Computed values

formula  symmetry  system  functional  remark  result
Pt2MnTa(001) surface  P4/mmm, tetragonal  -  r2SCAN meta-GGA  -  surface energy 2.03 J m-2
Pt12Si5(110) surface  I4/m, tetragonal  -  r2SCAN meta-GGA  -  surface energy 1.28 J m-2
CaTiPd6  P4/mmm  -  r2SCAN meta-GGA  -  crystallographic density D_x 9.47 g cm⁻³; energy relative to competing phases 16 meV per atom; energy of cohesion 4.52 eV per atom; electronic DOS g(E_F) 0.61 per eV per atom
InGeTe3  P-31m  (0001) surface  r2SCAN+rVV10  -  IP 5.49 eV
Sc5S7  C2/m  interstitial Mg  DFT (PBEsol)  -  excess volume of the cell with one added Mg atom over the pristine cell 13.2 Å3; difference in total cell magnetic moment (with minus without one interstitial Mg atom) 0.00 μ_B
V7OsLa8O32  P1, triclinic  -  HSE06 hybrid DFT  -  E_f -2.98 eV per atom
Cu13Pd3(001) surface  Amm2, orthorhombic  -  r2SCAN meta-GGA  -  surface energy 1.70 J m-2
In2TlI3  P2_1/m, monoclinic  -  HSE06 hybrid DFT  -  theoretical band gap 2.03 eV
V2MnSrNa2O8(20-1) surface  P2_1/c, monoclinic  -  r2SCAN+U  -  surface energy 0.73 J m-2
Ag2CdGeSe2S2  C2  -  DD-r2SCANH with spin-orbit coupling  -  theoretical band gap 1.43 eV
Zr8C4O3  R-3m, rhombohedral  -  r2SCAN meta-GGA  -  modulus of rigidity (G) 119 GPa; modulus of elasticity 298 GPa
TiNbIr2  P4/mmm  -  r2SCAN meta-GGA  -  modulus of rigidity (G) 113 GPa; modulus of elasticity 295 GPa
Cu2CdSiTeSe3  Cm  -  HSE06 hybrid DFT  -  theoretical band gap 1.42 eV
ZnNi6Cr  P4/mmm, tetragonal  -  r2SCAN meta-GGA  -  maximum local moment m_max 2.33 μ_B; μ_0M_s 0.08 T; Fermi-level spin polarization magnitude 87 %; min(E_non-FM) − E_FM 12 meV per magnetic atom
HgCsBrCl2  P4/mmm, tetragonal  -  r2SCAN meta-GGA  -  crystallographic density D_x 5.05 g cm⁻³; energy relative to competing phases 27 meV per atom; energy of cohesion 2.35 eV per atom; electronic DOS g(E_F) 0.07 per eV per atom
La5GeS4  I4/m, tetragonal  -  r2SCAN+rVV10  -  total magnetic moment per atom 0.00 Bohr magnetons per atom
SnCdCu2Te2Se2  Fmm2, orthorhombic  Cu self-interstitial  a hydrogen-like model (on r2SCAN+rVV10's band mass)  a hydrogen-like estimate  E_C − E_D (HSE06) 0.01 eV; HSE06-calculated depth ΔE of the deepest defect level from the closer of E_c and E_v 0.01 eV
Bi2Au2Ca3(151) surface  Cmmm, orthorhombic  -  r2SCAN meta-GGA  -  surface energy 0.62 J m-2
VTaO4  I4_1md, tetragonal  -  r2SCAN+U  -  modulus of rigidity (G) 105 GPa; modulus of elasticity 274 GPa
WRu2Zn  Fm-3m  -  r2SCAN meta-GGA  -  bulk modulus K 282 GPa
CuAl2-type NiZr2(101) surface  -  treated as non-magnetic  r2SCAN meta-GGA  -  surface energy 1.86 J m-2
Rb2As3  Fmmm, orthorhombic  -  r2SCAN+rVV10  -  crystallographic density D_x 3.81 g cm⁻³; energy relative to competing phases -22 meV per atom; energy of cohesion 2.71 eV per atom
Ca4Zr3NbV8O32  I-42m  -  r2SCAN meta-GGA  -  E_f -3.00 eV per atom
Cu3Ti5  P4/mmm, tetragonal  -  r2SCAN meta-GGA  -  crystallographic density D_x 5.95 g cm⁻³; energy relative to competing phases 23 meV per atom; energy of cohesion 4.49 eV per atom; electronic DOS g(E_F) 0.65 per eV per atom
ZnCa2AsN  P2_1/m, monoclinic  pH: 7  a Pourbaix diagram (r2SCAN, with tabulated energies of ions and oxides)  -  Pourbaix decomposition energy at pH 7 and 1.23 V 4.01 eV per atom; fraction of atoms, not counting oxygen and hydrogen, that pass into solution or the gas phase at pH 7 and a potential of 1.23 V 67 %; V(O-containing solid products)/V(parent) at pH 7, E = 1.23 V 1.1
V4CrFe3O16(100) surface  P2/m, monoclinic  on: anion  r2SCAN+U  -  H adsorption energy at an anion site -0.64 eV
In2Cs8O7  P2_1/c, monoclinic  -  HSE06 hybrid DFT  -  theoretical minimum vertical gap between the valence and conduction bands 3.35 eV
Al6Pd5  Immm, orthorhombic  -  r2SCAN meta-GGA  -  modulus of rigidity (G) 62 GPa; modulus of elasticity 163 GPa
Mn2WB  Cmcm, orthorhombic  -  r2SCAN+rVV10  -  maximum local moment m_max 1.83 μ_B; μ_0M_s 0.00 T; Fermi-level spin polarization magnitude 0.00 %; min(E_non-FM) − E_FM -41 meV per magnetic atom
Zr2Be17  R-3m  -  RPBE  -  DFT-RPBE adsorption energy E_ads of H -0.94 eV
NdLaSe3  Pnma, orthorhombic  -  r2SCAN+rVV10  4f moments left out  total magnetic moment per atom 0.00 Bohr magnetons per atom
Heusler Ni2MnSn  Fm-3m  -  r2SCAN meta-GGA  -  modulus of rigidity (G) 46 GPa; modulus of elasticity 126 GPa